DFT-PBEsol predicts that trigonal Al3AsBi2 (P3m1) has a V/N of 29 A^3/atom.

PBE+U predicts that monoclinic CrScNaO4 (P21) has a V/N of 11 A^3/atom.

PET-OMat-S (machine-learned potential) predicts that orthorhombic SnSi3Ge4 (Pmm2) (-1.5% biaxial strain in the (001) plane) has a V/N of 23 A^3/atom.

PET-OMAD-S (machine-learned potential) gives rhombohedral Al4GaSb5 (R3m) a V/N of 29 A^3/atom.

PBE+D3(BJ) predicts that β′-MgAg has a V/N of 18 A^3/atom. Experiment gives it a volume of 18.16 Å³/atom (diffraction).

DFT-r2SCAN gives rock-salt SnAs (Fm-3m) a V/N of 24 A^3/atom.

DFT-r2SCAN gives hexagonal Sr2BaCl6 (P-6) (-1.5% biaxial strain in the (0001) plane) a V/N of 26 A^3/atom.

PET-MAD-S 1.6 (machine-learned potential) gives trigonal Rh2Ir (P-3m1) (-0.8% biaxial strain in the (0001) plane) a V/N of 14 A^3/atom.

DFT (LDA) gives Zn6SeSTe4 (P3) a V/N of 25 A^3/atom.

PET-MAD-S 1.6 (machine-learned potential) predicts that Ca3H2I4 (I4/mmm) has a V/N of 39 A^3/atom.

MACE-MPA-0 (machine-learned potential) predicts that CsSbP2O8 (P-3) (-1.6% uniaxial strain along [0001]) has a V/N of 16 A^3/atom. As measured, unstrained CsSbP2O8 (P-3) has a volume of 15.50 Å³/atom (293 K, diffraction).

DFT-PBEsol gives orthorhombic ZrHfN2 (Pmmn) (-2% biaxial strain in the (001) plane) a V/N of 11 A^3/atom.